{"formula": "normal spinel MgAl2O4", "experiment": "shear modulus = 106 GPa (294 K, impulse excitation of vibration), Young's modulus = 237.9 GPa (spinel, ceramic, about 5% porosity, sintered), C11 = 282.9 GPa (cubic, single crystal, 298 K), C12 = 155.4 GPa (spinel, single crystal, MHz ultrasonics), C44 = 154 GPa (spinel, single crystal, 298 K, adiabatic), Poisson's ratio = 0.28 (spinel, ceramic)", "xc": "SG4", "shear modulus (Hill average) [GPa]": 98.05, "Young's modulus (Hill average) [GPa]": 251.4, "elastic constant C11 [GPa]": 267.5, "elastic constant C12 [GPa]": 154.8, "elastic constant C44 [GPa]": 142.1, "Poisson's ratio (Hill average)": 0.282}
{"formula": "K4H3F", "sg": "I4/mmm, #139", "case": "(100) facet, 11.0 Å thick film", "xc": "HSE06", "electron affinity [eV]": 0.64}
{"formula": "Ti4TaN4", "sg": "I4/m, #87", "case": "(100) facet, 10.0 Å thick film", "xc": "HISS", "calculated band gap [eV]": 0.00}
{"formula": "NiCu2Al", "sg": "I4/mmm", "case": "(100) surface, 5.3 Å film", "xc": "vdW-DF2", "work function [eV]": 4.83}
{"formula": "In4GaAl2As7", "sg": "P1", "case": "neutral Al-on-As antisite (site 7 of 7), 28-atom cell, from the pure elements", "xc": "r2SCAN", "remark": "doubtful: it includes the strain energy of another functional's geometry", "formation energy [eV]": 3.27}
{"formula": "Pd2P", "sg": "P31m", "case": "Zn substituting for Pd (11-fold site), 1 in 18", "xc": "WC", "remark": "doubtful: it includes the strain energy of another functional's geometry", "substitution energy [eV]": 0.68}
{"formula": "Ni7Al", "sg": "Fm-3m", "xc": "r2SCAN", "density of states within about 0.4 eV of the Fermi level [states/eV per atom]": 0.970, "spin polarisation near the Fermi level [%]": -61.41, "largest spin moment on one atom [μB]": 0.826}
{"formula": "AgBC4N4", "sg": "P-43m, #215", "case": "substitutional zinc on the nitrogen site, 1 out of 16", "xc": "LDA", "remark": "doubtful: it includes the strain energy of another functional's geometry", "substitution energy [eV]": 5.67}